At the DFT-LDA level, the point defect V_N (q = 0) in Ga2AlBN4 in P-42m (calculated in a cell of 32 atoms) shows a net spin magnetic moment per cell of 0.998 Bohr magnetons and a highest spin moment of any atom of 0.289 Bohr magnetons.

According to r2SCAN+D3(BJ), Hf2TiTaS2Te5Se in Pm has a heat of formation of -1.05 eV per atom.

At the DFT (PBEsol) level, a (001) thin film of ZrIn2 (≈14 Å thick, In → Sn substitution at the outermost In sites) shows a density of states within about 0.2 eV of the Fermi energy of 0.496 states/eV per atom.

According to DFT-LDA, Mg4La4Bi3SbO2 in Amm2 (remark: doubtful: it includes the strain energy of another functional's geometry) has a mixing enthalpy with respect to I4/mmm Mg2La2Sb2O and I4/mmm Mg2La2Bi2O of 1.274 meV/atom.

At the r2SCAN meta-GGA level, RuIr in Cm shows a lattice parameter a of 16.57 angstrom, a unit cell dimension b of 2.721 angstrom and a cell parameter along the c axis of 6.397 angstrom.

At the DFT (PBEsol) level, the (100) surface of GdPd2Si in Pnma (7.3 Å film) shows a mean nearest-neighbour distance of 2.543 angstrom, an extent of the slab's atomic coordinates along the surface normal of 5.854 angstrom and a smallest interatomic separation of 2.402 angstrom.

At the PBEsol+SOC level, the (100) surface of PrFeSi in P4/nmm (4.0 Å film) (remark: doubtful) shows a workfunction of 3.24 eV.

According to HSEsol, a (110)-oriented surface of IrRhCoAl3 in P4mm (6.2-Å-thick slab) (remark: doubtful) has a workfunction of 4.88 eV.

At the DFT (PBEsol) level, Ir4Mg2CdSi in Fmm2 shows a density of states within about 0.4 eV of the Fermi energy of 0.435 states/eV per atom and a mixing enthalpy with respect to I4/mmm Ir4Cd3Si and I4/mmm Ir4Mg3Si of -29.70 meV/atom.

At the DFT (PBEsol) level, a (110) thin film of Y2NiZn (≈10 Å thick, Y → Sc substitution at the outermost Y sites) shows a mean nearest-neighbour distance of 2.637 angstrom, a thickness d from the bottommost to the topmost atom of 7.006 angstrom and a substituent–host nearest-neighbor distance in the film of 2.488 angstrom.

According to DFT (PBEsol), a (10-11)-oriented surface of V2WMo2 in R-3m (10.8-Å-thick slab) has a density of states within about 0.2 eV of the Fermi energy of 0.869 states/eV per atom.

According to rVV10, the point defect Sn_i (q = 0) in SnGeSe3 in P21/c (relative to the pure elements, supercell of 40 atoms) has a defect formation energy of 0.73 eV.

According to HSE06 hybrid DFT, the point defect Nb_Ta (site 2 of 2) in TaWC in P-3m1 (6.25% Nb-doped) has a density of states within about 0.4 eV of the Fermi energy of 0.279 states/eV per atom.

At the AM05 level, the point defect Te_As (site 6 of 6) in GaAl3B2As6 in P3m1 (substituted fraction x = 1/18) (remark: doubtful: it includes the strain energy of another functional's geometry) shows an energy of substitution of 1.55 eV.

At the r2SCAN meta-GGA level, the point defect Br_Cl in LiH2OCl in Pmma (substituted fraction x = 1/8) shows a calculated width of the largest electronic gap close to E_F of 5.738 eV and a calculated ε(lowest unoccupied) − ε(highest occupied) of 5.738 eV.

At the r2SCAN+rVV10 level, Ga substituting for Ni in Ti2Pt2NiCuAl2 in P-4m2 (1 in 4) shows a density of states within about 0.4 eV of the Fermi energy of 0.514 states/eV per atom.

According to DFT-LDA, CdGaNO in Pca21 has a calculated VBM–CBM gap of 0.51 eV.

At the DFT (PBEsol) level, the point defect Mg_In in TiIrRhIn in I-4m2 (substituted fraction x = 1/8) shows an energy of substitution of -0.18 eV.

At the r2SCAN meta-GGA level, the point defect Sc_i (q = 0) in Sc3Ag3InSe8 in R-3m (calculated in a cell of 30 atoms) shows a largest displacement of a host atom of 0.130 angstrom.

At the BEEF-vdW level, the point defect Zr_Y in Y2IrNi in Fm-3m (substituted fraction x = 1/16) (remark: doubtful: it includes the strain energy of another functional's geometry) shows an energy of substitution of 0.08 eV.

According to DFT (PBEsol), a (100)-oriented surface of Ca2PtO4 in Pbam (11.4-Å-thick slab) has an EA of 3.69 eV.

At the r2SCAN meta-GGA level, a (101)-oriented surface of La5Cu4Zn in P4/mmm (10.6-Å-thick slab) shows a mean nearest-neighbour distance of 2.903 angstrom, an extent of the slab's atomic coordinates along the surface normal of 9.876 angstrom and a smallest interatomic separation of 2.561 angstrom.

At the r2SCAN meta-GGA level, TlLaCu2Cl6 in R-3 shows a heat of formation of -1.52 eV per atom.

At the BEEF-vdW level, CeAgSi2 in Cmcm shows a density of states within about 0.2 eV of the Fermi energy of 1.437 states/eV per atom, a spin polarisation of the electronic states near the Fermi level of 60.44 % and a highest spin moment of any atom of 0.633 Bohr magnetons.

At the MACE-MPA-0 (machine-learned potential) level, the point defect Bi_Te (site 2 of 3) in WMo3Se5Te3 in Pm (substituted fraction x = 1/6) (remark: doubtful: it includes the strain energy of another functional's geometry) shows an energy of substitution of 1.01 eV.

According to r2SCAN meta-GGA, CuO in P42/mmc has a C33 of 387.9 GPa, a C44 of 9.59 GPa, a VRH Poisson's ratio of 0.431, an aggregate compressional wave velocity V_P of 5.674 km s⁻¹, a transverse wave speed c_T in a polycrystalline solid of 1.977 km s⁻¹ and an elastic Debye temperature θ_D of 303.4 K. Experiment gives CuO (C2/c) a Poisson's ratio of 0.31 (polycrystal, measured elastic data extrapolated to full density) and a Debye temperature of 390 K (calorimetric, low-temperature heat capacity).

At the DFT (PBEsol) level, a (100)-oriented surface of ordered Cd0.8Zn0.2Te in I-4 (10.1-Å-thick slab) shows a calculated E_g (direct) of 1.088 eV. Experiment gives Cd0.8Zn0.2Te (alloy, F-43m) an optical gap of 1.57 eV (300 K, transmission cut-on energy, optical transmission).

At the r2SCAN meta-GGA level, the point defect As_Sb in Hf3Sb in P1 (substituted fraction x = 1/8) shows a lattice parameter a of 5.625 angstrom, a unit cell dimension b of 8.406 angstrom, a cell parameter along the c axis of 8.377 angstrom, a ⟨d_NN⟩ (dopant site, 9-fold coordination) of 2.845 angstrom and a per-atom volume change ΔV/V_0 of -1.246 %.

At the r2SCAN meta-GGA level, Co2NiCuAl4 in P4mm shows a density of states within about 0.4 eV of the Fermi energy of 0.385 states/eV per atom.

According to AM05, the point defect Zr_In (q = 0) in ScZr9In2 in P4/mmm (relative to the pure elements, supercell of 24 atoms) (remark: doubtful: it includes the strain energy of another functional's geometry) has a defect formation energy of 1.53 eV.

At the DFT (PBEsol) level, Pu2RuOsB8 in Amm2 (remark: not the ground state) shows an atomic volume of 10.0 Å3/atom.

According to r2SCAN meta-GGA, the point defect V_Ru (q = 0) in ZrRu2Si2 in I4/mmm (calculated in a cell of 25 atoms) has a density of states within about 0.4 eV of the Fermi energy of 0.419 states/eV per atom.